{"formula": "hexagonal Ti4HfSiN2", "sg": "P-6m2", "xc": "r2SCAN+rVV10", "volume [Å³/atom]": 13.4}
{"formula": "monoclinic cobalt iridium silicide (Co3Ir2Si5)", "sg": "C2/m", "case": "ε_[100] = +1.6%, uniaxial", "xc": "r²SCAN", "longest distance from Ir to its first shell of neighbours [Å]": 2.827, "mean transverse strain [%]": -0.621}
{"formula": "CdHgSSe", "sg": "P3m1", "xc": "Stillinger-Weber (force field)", "elastic constant C44 [GPa]": 25.11, "Poisson's ratio (Hill average)": 0.297, "longitudinal speed of sound in a polycrystal [km/s]": 3.801, "transverse speed of sound in a polycrystal [km/s]": 2.042, "elastic Debye temperature [K]": 228.1}
{"formula": "monoclinic Cd2Ge3O8", "sg": "C2/m", "case": "ε_[100] = -2.4%, uniaxial", "xc": "HSE", "computed band gap [eV]": 3.61}
{"formula": "hexagonal cuprous ferrite", "sg": "P63/mmc", "case": "AFM ↑↓↑↓", "lab value": "CuFeO2 (delafosite, R-3m): ordered moment 4.4 μB (for Fe)", "xc": "LDA (VWN)", "largest spin moment on one atom [μB]": 1.015, "energy relative to the parallel start [meV per Fe atom]": 4.440}
{"formula": "monoclinic potassium plutonium chloride (K2PuCl6)", "sg": "C2/m", "xc": "HSE", "net moment [μB/atom]": 0.44}
{"formula": "Ba6Ni5O15", "sg": "R32", "xc": "optB88-vdW", "largest spin moment on one atom [μB]": 1.507}
{"formula": "tetragonal ordered In0.75Ga0.25Sb", "sg": "P4/mmm", "xc": "PET-MAD-S 1.6 (machine-learned potential)", "shear modulus (Hill average) [GPa]": 25.67, "Young's modulus (Hill average) [GPa]": 66.27, "elastic constant C11 [GPa]": 85.49, "elastic constant C12 [GPa]": 54.47, "elastic constant C13 [GPa]": 18.46, "elastic constant C33 [GPa]": 121.7}
{"formula": "triclinic In2SnSi3O11", "sg": "P1", "xc": "HSE06+D3(BJ)", "computed band gap [eV]": 3.98}
{"formula": "Ga2Al2B3As7", "sg": "R3m", "case": "on the lattice of Ga2Al2B3P7", "xc": "r²SCAN", "computed band gap [eV]": 0.34}
{"formula": "orthorhombic tantalum boride (Ta3B4)", "sg": "Immm", "case": "uniaxially strained by +1.5% along [001], zero transverse strain", "xc": "r²SCAN", "mean distance to the nearest neighbour [Å]": 2.080, "shortest distance from B to its first shell of neighbours [Å]": 1.830, "longest distance from B to its first shell of neighbours [Å]": 1.846}
{"formula": "tetragonal SrSb4O6Br2", "sg": "I4/mmm", "case": "(001) biaxial strain, ε = -1.5%", "xc": "r2SCAN+D3(BJ)", "energy relative to the unstrained cell [meV/atom]": 5.053, "mean in-plane stress, positive in tension [GPa]": -3.069}
{"formula": "hexagonal Lu3CuGeS7", "sg": "P63", "case": "under an applied pressure of 2.5 GPa", "xc": "HSE", "lattice constant a [Å]": 9.590, "lattice constant c [Å]": 5.740, "density [g/cm³]": 6.433, "mean distance to the nearest neighbour [Å]": 2.325, "shortest distance from S to its first shell of neighbours [Å]": 2.176, "longest distance from S to its first shell of neighbours [Å]": 2.224}
{"formula": "trigonal HfSn2SSe5", "sg": "P3m1", "case": "ε_[1-100] = +0.75%, uniaxial", "xc": "B1WC", "computed band gap [eV]": 1.44}
{"formula": "triclinic C12H14Cl2P2O8", "sg": "P-1", "xc": "r2SCAN+D3(BJ)", "computed smallest direct gap [eV]": 3.532}
{"formula": "rhombohedral Ge4SnSTe4", "sg": "R-3m", "case": "under an applied pressure of 1 GPa", "xc": "PET-OMAD-S (machine-learned potential)", "volume [Å³/atom]": 24.7}
{"formula": "Pb2SeTe", "case": "sheet", "xc": "GW (G0W0 from r2SCAN)", "computed smallest direct gap [eV]": 1.848}
{"formula": "monoclinic TiMo4Al intermetallic", "sg": "C2/m", "xc": "LDA", "density of states within about 0.2 eV of the Fermi level [states/eV per atom]": 0.823}
{"formula": "orthorhombic indium tungstate", "lab value": "volume 18.38 Å³/atom (diffraction)", "xc": "r²SCAN", "volume [Å³/atom]": 18.8}
{"formula": "hexagonal PuNi5 intermetallic", "sg": "P6/mmm", "case": "(0001) biaxial strain, ε = +1%", "lab value": "unstrained PuNi5 (P6/mmm): volume 13.62 Å³/atom (diffraction)", "xc": "LDA", "volume [Å³/atom]": 12.7}
{"formula": "hexagonal ordered Ga0.5Al0.5Sb", "sg": "P63mc", "xc": "r2SCAN+D3(BJ)", "lattice constant a [Å]": 4.256, "lattice constant c [Å]": 14.08, "density [g/cm³]": 5.116, "mean distance to the nearest neighbour [Å]": 2.646}
{"formula": "tetragonal FeNi9Cu2 intermetallic", "sg": "P4/mmm", "case": "ε_[001] = -2.4%, uniaxial", "xc": "PBEsol+DMFT", "largest lasting moment of a d shell in the paramagnet [μB]": 2.494, "largest instantaneous moment of a d shell [μB]": 2.728}
{"formula": "B1 yttrium nitride", "case": "(111) biaxial strain, ε = -1.5%", "xc": "revTPSS", "energy relative to the unstrained cell [meV/atom]": 8.192, "mean in-plane stress, positive in tension [GPa]": -5.847}
{"formula": "Cs2LiYI6", "sg": "Fm-3m", "case": "+1% uniaxial strain along [110]", "xc": "HSE", "volume [Å³/atom]": 43.7}